Simulation summary

* HfTaSe4 in P2/m: PBE+D3(BJ) formation energy per atom -1.0 eV/atom
* B1 InN, Se substituting for N (SeN), 1-in-16 replacement: PBEsol lattice parameter a 4.734 Å, average nearest-neighbor distance at the 6-coordinate dopant site 2.569 Å, volume change per atom 5.748 %
* SnGe2 in P3m1, neutral Ge-on-Sn antisite (site 2 of 2), 24-atom cell, Sn-rich: PBE+D3 (remark: doubtful: it includes the strain energy of another functional's geometry) E_form -0.3 eV
* FeNbSe4 (iron niobium selenide) in #187, Co substituting for Fe (CoFe), 1-in-4 replacement: SevenNet-l3i5 (machine-learned potential) (remark: doubtful: it includes the strain energy of another functional's geometry) substitutional energy 0.0 eV
* TiPtSe2Te2 in #156, 2D sheet, 1L: PBE+D3(BJ) DOS near EF (about ±0.2 eV) 0.395 states/eV per atom
* zinc-blende CdTe in #216: PET-MAD-S 1.6 (machine-learned potential) average volume per atom 35 A^3/atom; vs experimental value: volume 34.01 Å³/atom (diffraction)
* orthorhombic perovskite ScAlO3, (001) surface, 5.0 Å thick film: r²SCAN E_vac − E_CBM 2.6 eV
* CoIr2 in C2/c: PBEsol lattice parameter a 4.549 Å, b 7.836 Å, length of lattice vector c 4.584 Å, density ρ 19.17 g/cm³, mean NN distance 2.577 Å, conventional unit cell angle β 109.9 degrees
* Ba2SnPbZr4O12 in #38: HSE06 (remark: doubtful: it includes the strain energy of another functional's geometry) mixing energy relative to BaPbZr2O6 and BaSnZr2O6 in the Pmm2 structure -5.311 meV/atom
* NiTeSe in #156, (11-20) surface, 9.2 Å thick film: PBEsol surface energy per unit area 0.8 J m⁻²
* BiSbS3 in #12: r2SCAN+D3(BJ) (remark: doubtful: it includes the strain energy of another functional's geometry) formation energy per atom -0.4 eV/atom
* TlTaS3 (thallium tantalum sulfide) in #62, (010) surface, 5.2 Å thick film: rev-vdW-DF2 ionisation energy 6.3 eV
* Na4IrO4 (sodium iridium oxide) in #87, (001) surface, 7.1 Å thick film: r²SCAN E_vac − E_CBM 3.2 eV
* HfTi2N2O in I4mm, (110) surface, 8.7 Å film: PBE calculated energy gap 0.0 eV
* Ta2Ga3 intermetallic in #83, (100) surface, 15.8 Å thick film: r²SCAN DOS near EF (about ±0.2 eV) 0.441 states/eV per atom
* OsRu3GeSn3 in #1: MACE-MPA-0 (machine-learned potential) shear modulus (VRH average) 74.47 GPa, aggregate Young's modulus Y (VRH) 192.2 GPa, highest zone-center phonon frequency of the computed cell 222.5 cm^-1, mixing energy relative to Ru4GeSn3 and Os4GeSn3 in the R3 structure 0.518 meV/atom, Poisson's ratio (Hill) 0.290, isotropic aggregate VP 4.688 km s⁻¹
* HfZrRu2Sb2 (hafnium zirconium ruthenium antimonide) in #160, (11-20) surface, 4.4 Å thick film: PBEsol surface energy per unit area 1.6 J m⁻²
* MoW2S6 (molybdenum tungsten sulfide) in #8, 2D sheet, 2-layer stack: r2SCAN+D3(BJ) hole effective mass (harmonic mean over directions) 1.145 m_0
* AlB2-type NbB2 in P6/mmm, (11-20) surface, 9.3 Å film: LDA (remark: doubtful) DOS near EF (about ±0.2 eV) 0.318 states/eV per atom
* beta-FeB in Pnma, (010) surface, 4.4 Å film: PBEsol net magnetization 0.7 μ_B/atom
* HfPtS4 (hafnium platinum sulfide) in #10, 2D sheet, 2-layer stack: rev-vdW-DF2 (remark: doubtful: the cells may differ in a second way, such as a distortion that only some of them made, so their differences needn't come from the stated change) calculated energy gap 1.0 eV
* Cu2AlGaO4 in P-3m1: PET-OMat-S+D3(BJ) (machine-learned potential) average volume per atom 11 A^3/atom
* WMoS2Te2 in #8, 2D sheet, 3-layer stack: HSE06@PBE E_vac − E_CBM 3.6 eV
* TiTaC2 (titanium tantalum carbide) in #166: RPBE DOS near EF (about ±0.2 eV) 0.296 states/eV per atom, average band velocity magnitude at EF 6.760 10⁵ m/s